beta-silver aluminium oxide / r²SCAN / total (electronic + ionic) dielectric constant: 9
IrKS2 [R3m, rhombohedral] / LDA / enthalpy of formation: -1.0 eV/atom
Bi4Sr3BaCs4 [I-42m, tetragonal], under biaxial strain of -1.6% in the (001) plane / r²SCAN / mean atomic volume: 51 Å³/atom
InCu4Au [F-43m, cubic] / LDA / enthalpy of formation: 0.0 eV/atom
Ga6As5Sb [Pmm2, orthorhombic] / PET-OMat-S+D3(BJ) (machine-learned potential) / enthalpy of formation: -0.2 eV/atom
double perovskite AlLiK2H6, under biaxial strain of -0.8% in the (001) plane / WC / total energy per atom referenced to zero strain: 0.376 meV per atom / mean in-plane stress σ∥ (positive = tensile): -0.526 GPa
LaSc5Al4 [P4/mmm] / mBEEF / density of states within about 0.2 eV of the Fermi energy: 0.514 states/eV per atom
ScEu4Ba [P4/mmm, tetragonal] / GGA-PBEsol / lowest optical-branch frequency at the BZ center (negative for an imaginary mode): 37.09 cm^-1
K2RhO2F [P-3m1] / LDA (remark: doubtful: it includes the strain energy of another functional's geometry) / enthalpy of formation: -1.9 eV/atom
fct iron platinum / HSE / mean atomic volume: 14 Å³/atom [lab value: volume 13.70 Å³/atom (diffraction)]
AgCuB2S2Se2 [C2, monoclinic] / r²SCAN / shortest B–neighbor distance in the first coordination shell: 1.934 Å / first-shell B bond distance (max.): 2.110 Å
ZnCuPt2 [Cmmm, orthorhombic] / HSE (remark: without LO-TO splitting) / highest Γ-point phonon frequency: 227 cm^-1